Computed values

With HSE06 hybrid DFT, we obtain for ScTaO4 (scandium tantalum oxide) (I-4m2) a ΔH_f of -3.3 eV/atom.
With PET-OMAD-S (machine-learned potential), we obtain for ordered LiTa0.5Nb0.5O3 (R3) a volume of 10 A^3/atom.
With r2SCAN+SOC, we obtain for CaCuGe (P-6m2) (on the lattice of SrCuGe) a calculated energy band gap of 0.0 eV.
With r2SCAN+D3(BJ), we obtain for MgTiSiO5 (Cc) a ΔH_f of -3.1 eV/atom.
Calculations on RbAlTe2 (rubidium aluminum telluride) (I4/mcm) (keeping the KAlTe2 lattice) with B3PW91 yield a calculated energy band gap of 3.0 eV.
Calculations on intermetallic BaAg5 (F-43m) with HISS yield a volume of 23 A^3/atom. In experiments on BaAg5 (P6/mmm), the volume is 21.94 Å³/atom (diffraction).
With DFT (PBEsol), we obtain for RuSi (ruthenium silicide) (Pnma) a volume of 13 A^3/atom.
With TM, we obtain for GaSbO4 (F-43m) (remark: doubtful) a harmonic average of the effective mass of holes over crystal directions of 2.566 m₀.
Calculations on Ti2CN (Pmma) with rev-vdW-DF2 yield a volume of 10 A^3/atom.
With optB88-vdW, we obtain for HfTaPdSi2 (hafnium tantalum palladium silicide) (Cm) an electronic DOS in a window of about ±0.4 eV centered on the Fermi energy of 0.347 states/eV per atom.
Calculations on Pb2GeO4 (P1) (keeping the SnPb2O4 lattice) with DSH+SOC yield a calculated energy band gap of 3.0 eV.
Calculations on ordered AuInTe0.5Se1.5 (C2) with DFT (PBEsol) yield a volume of 27 A^3/atom.
With DD-RSH-CAM+SOC, we obtain for LaAsO3 (R3m) a calculated energy band gap of 6.8 eV.
With r2SCAN meta-GGA, we obtain for Cu2SnSb (copper tin antimonide) (R3m) a ΔH_f of 0.2 eV/atom.
Calculations on Ni3InC (Pm-3m) with WC yield an electronic DOS in a window of about ±0.2 eV centered on the Fermi energy of 0.443 states/eV per atom.
Calculations on Sr2CuO3 (strontium copper oxide) (Immm) (-1.2% isotropic strain within the (001) plane) with LAK yield an electronic DOS in a window of about ±0.2 eV centered on the Fermi energy of 0.117 states/eV per atom.
Calculations on AgSbF6 (R-3) with HSE06 hybrid DFT yield a ΔH_f of -2.2 eV/atom.
Calculations on Ti2Ag2C (R-3m) with DFT-LDA yield an electronic DOS in a window of about ±0.2 eV centered on the Fermi energy of 0.542 states/eV per atom.
With PBEsol+DMFT, we obtain for TiOsTe (titanium osmium telluride) (F-43m) a largest screened d-shell local moment in the paramagnetic phase of 0.004 Bohr magnetons and a largest equal-time local magnetic moment of any d shell of 1.536 Bohr magnetons.
With RPA@r2SCAN, we obtain for MgCuO2 (magnesium copper oxide) (Cmme) a ΔH_f of -1.8 eV/atom.
Calculations on BaAl2O4 (barium aluminum oxide) (Ama2) with DFT (PBEsol) yield an orientationally averaged electronic relative permittivity ε_r,∞ of 3.089 and a mean long-wavelength refractive index of 1.758. As measured, BaAl2O4 (P63) has a refractive index of 1.683 (at 589 nm).
With DFT (PBEsol), we obtain for InGaAl2N4 (P-42m) a volume of 12 A^3/atom.
Calculations on Zr4RuAlC2 (zirconium ruthenium aluminum carbide) (P-6m2) with DFT (PBEsol) yield an electronic DOS in a window of about ±0.2 eV centered on the Fermi energy of 0.616 states/eV per atom, a VRH shear modulus G of 85.48 GPa, an E_Hill of 216.3 GPa, an elastic constant C11 of 276.0 GPa, an elastic constant C12 of 76.53 GPa and an elastic constant C13 of 104.2 GPa.
Calculations on intermetallic ZnSc2Au (Fm-3m) with r2SCAN-L yield an electronic DOS in a window of about ±0.2 eV centered on the Fermi energy of 0.675 states/eV per atom and a ⟨v_F⟩ of 4.261 10⁵ m/s.
Calculations on BaTiO3 (Amm2) (+1.5% shear strain between [010] and [001]) with LDA+U yield an orientationally averaged electronic relative permittivity ε_r,∞ of 5.493 and a mean long-wavelength refractive index of 2.344. When unstrained BaTiO3 (P4mm) is measured, the electronic permittivity is 5.8 (square of refractive index). When unstrained BaTiO3 (orthorhombic, Amm2) is measured, the refractive index is 2.395 (at 589 nm, least principal value).
Calculations on intermetallic Mg4Au4GaSn3 (P-43m) with DFT (PBEsol) yield an electronic DOS in a window of about ±0.4 eV centered on the Fermi energy of 0.338 states/eV per atom.
With DFT-LDA, we obtain for RbAsS2 (Cc) a volume of 29 A^3/atom.
With revPBE0, we obtain for Cs2YSbTe4 (P2/m) a calculated direct band gap of 2.492 eV.
With r2SCAN meta-GGA, we obtain for ordered Ba0.5Ca0.5Au2Si2 (Cmmm) a density of 8.900 g cm⁻³, a mean nearest-neighbour (NN) spacing of 2.653 Å, an a of 6.285 Å, a b-axis lattice constant of 10.10 Å, a unit-cell parameter c of 6.332 Å and a mean interatomic distance between calcium and its 16 nearest neighbouring atoms of 3.356 Å.
Calculations on ZrSn2S4Se2 (Cm) with rVV10 yield a volume of 25 A^3/atom.
Calculations on Ir3Cu (P4/mmm) with BEEF-vdW yield a bulk modulus K of 252 GPa.
With HSE06 hybrid DFT, we obtain for cubic Zr2C (Fd-3m) an electronic DOS in a window of about ±0.4 eV centered on the Fermi energy of 0.292 states/eV per atom.